Simulation summary

1. Rb2ClI (P4/mmm), (110) surface, 8.8 Å film: r2SCAN electron affinity 1.2 eV
2. Al3P2Sb (I-4m2): PBEsol (remark: doubtful) static dielectric constant 12
3. Cr3Si-type PtNb3, neutral Nb on the Pt site, platinum-rich, 32 atoms/cell: PET-OMat-S (machine-learned potential) formation energy 2.6 eV
4. WSiC2 (R3m), neutral vacant Si site, 28-atom supercell: PBEsol mean outward shift of the defect site's first shell of neighbours 0.286 Å, largest shift of a host atom 0.311 Å
5. (110) copper surface (Fm-3m), thickness t = 5.0 Å: PBE surface energy 2.0 J/m²; vs experiment: Cu (Fm-3m): mean surface energy 1.65 J/m² (solid-vapour)
6. CuPt-ordered GaInSb2: PBEsol lattice constant a 4.457 Å, lattice constant c 21.89 Å, density 5.661 g/cm³, mean distance to the nearest neighbour 2.690 Å, shortest distance between two atoms 2.645 Å
7. (001) ZnMg2Si2 surface (P2/c), thickness t = 6.7 Å: PBE (remark: doubtful: it includes the strain energy of another functional's geometry) surface energy 0.8 J/m²
8. (11-20) Ta2HfO6 surface (P-3m1), thickness t = 5.4 Å: PBEsol ionization energy 3.3 eV
9. (010) AlIn4Sb5 surface (Cm), thickness t = 4.6 Å: PBEsol electron affinity 3.8 eV
10. (001) rock-salt caesium chloride surface (Fm-3m), thickness t = 14.2 Å: r2SCAN ionization energy 6.1 eV; vs experiment: CsCl (Pm-3m): ionisation energy 7.71 eV (photoelectric threshold)
11. NbSSe (P-3m1), sheet, 4-layer: LDA work function 5.9 eV
12. PbCaTe2, (11-20) film, thickness ≈ 9 Å, indexed as {110} in the underlying cubic cell, S substituted for the outermost Te: HSE06@PBE calculated smallest direct gap 2.152 eV
13. SnZrSrBaO6 (F-43m): HSE03 (remark: doubtful: it includes the strain energy of another functional's geometry) energy of mixing from Ba2ZrSnO6 and Sr2ZrSnO6 in the Fm-3m structure 3.427 meV/atom
14. CoNiB (Ima2): PBEsol density of states within about 0.4 eV of the Fermi level 1.005 states/eV per atom, spin polarisation near the Fermi level -18.50 %, largest spin moment on one atom 0.296 μB
15. (100) TiSi2-type titanium digermanide surface, thickness t = 3.7 Å: PBEsol surface energy 1.7 J/m²
16. skippenite (Bi2Se2Te): PET-OMAD-S+D3(BJ) (machine-learned potential) volume 28 Å³ per atom; vs experiment: volume 29.43 Å³/atom (diffraction)
17. (100) GeSc2Te4 surface (I-4m2), thickness t = 8.9 Å: HSE06 ionization energy 5.1 eV
18. (010) Al2GaP3 surface (Imm2), thickness t = 5.8 Å: HSE06@PBE calculated band gap 1.2 eV
19. Bi2PbSe4 (R-3m), sheet, 1L nanosheet: rev-vdW-DF2 electron affinity 5.2 eV
20. Si2CGe (I-42d): PBEsol calculated widest gap near the Fermi level 0.373 eV, calculated gap between filled and empty levels 0.373 eV
21. HfSTe, V substituting for Hf in a sheet, under +2% of biaxial strain in its plane, 14.3% V: LDA (remark: doubtful) work function 5.4 eV
22. MnMg6LiO8 (P4/mmm), neutral vacant O site (next to 4 Mg and 2 Mn), 32-atom supercell, elemental reference states: PBE (remark: doubtful: it includes the strain energy of another functional's geometry) formation energy 4.9 eV
23. TiHf2Se6 (C2/m): PBE+D3(BJ) density of states within about 0.4 eV of the Fermi level 0.211 states/eV per atom
24. Hg2STe (P-4m2), neutral Te-on-Hg antisite, under -0.5% of biaxial strain in the (001) plane, 32-atom cell, from the pure elements: SevenNet-0 (machine-learned potential) formation energy 0.3 eV
25. Ge2SSe (Cm): HSEsol (remark: doubtful: the step to a band edge, which was taken from another method's bands, may not hold here) calculated smallest direct gap 0.318 eV; vs experiment: Ge2SSe (alloy, Pnma): smallest direct gap 1.38 eV (polarised absorption and photoreflectance)
26. (100) titanium monosilicide surface (Cmmm), thickness t = 3.6 Å: PBEsol work function 3.8 eV
27. PdNiGeSi (Pmm2), Sn substituting for Ge, 12.5% Sn: PBE density of states within about 0.4 eV of the Fermi level 0.303 states/eV per atom
28. InPN2 (P3m1), sheet, 3-layer: PBE+D3(BJ) (remark: doubtful) cleavage energy 0.4 J/m²
29. InGa2N3 (P-3m1), Cd substituting for In, 1 out of 4: PBE lattice constant a 3.121 Å, lattice constant c 7.742 Å, mean distance from the doped site to its 6 nearest neighbours 2.370 Å, change in volume per atom 0.396 %
30. (11-20) NbTaC2 surface (R-3m), thickness t = 7.9 Å: PBE surface energy 3.2 J/m²
31. TiSiC2 (P3m1), Nb substituting for Ti (site 1 of 2), 1 out of 8: vdW-DF-C09 (remark: doubtful: it includes the strain energy of another functional's geometry) substitution energy 0.8 eV
32. AlGa2AsSb2 (I-4m2): SevenNet-0 (machine-learned potential) volume 22 Å³ per atom